Crystal & Symmetry & Case & Method & Remark & Result & experimental value \\
\hline
cubic Ba2YPaO6 & Fm-3m, no. 225 & - & MACE-MPA-0 (machine-learned potential) & - & longitudinal wave speed c_L in a polycrystal 5.486 km/s; polycrystalline shear wave velocity 3.019 km/s; Debye temperature from elastic constants 385.9 K & - \\
hexagonal TaWS4 & P-6m2, no. 187 & - & PET-MAD-S 1.6 (machine-learned potential) & doubtful: it includes the strain energy of another functional's geometry & formation energy -1.06 eV/atom & - \\
SrAu5 & P6/mmm & +0.75% uniaxial strain along [0001] & GGA-PBE & - & unit cell dimension a 5.675 angstrom; unit cell dimension c 4.716 angstrom; density ρ 13.54 g/cc; mean nearest-neighbour distance 2.922 angstrom; minimum first-shell coordination distance d_min of Sr 3.276 angstrom; maximum first-shell bond length around strontium 3.689 angstrom & unstrained SrAu5 (P6/mmm): a = 5.627, c = 4.616 Å (diffraction) \\
orthorhombic Al3PAs2 & Imm2, no. 44 & - & revPBE & - & formation energy -0.54 eV/atom & - \\
CdMnSeTe & Cm & - & SevenNet-l3i5 (machine-learned potential) & - & formation energy -0.40 eV/atom & - \\
Mo3Al & Immm & +4.5% shear strain between [010] and [001] & WC & - & D(E) averaged from about 0.2 eV below to about 0.2 eV above E_F 0.753 states/eV per atom; mean Fermi velocity ⟨v_F⟩ 3.767 10⁵ m/s; strain energy E_s 6.989 meV/atom; shear component of the stress tensor 3.242 GPa & - \\
GaAs & - & under uniaxial strain of +3% in the [110] direction & GGA-PBE & - & cell volume per atom 24.4 A^3/atom & unstrained GaAs (F-43m): volume = 22.59 Å³/atom (diffraction) \\
Ga4P2AsSb & I-4 & +0.8% biaxial strain in the (110) plane & GFN1-xTB (tight binding) & - & strain energy E_s 1.176 meV/atom; mean in-plane stress σ_∥ (positive = tensile) 0.965 GPa & - \\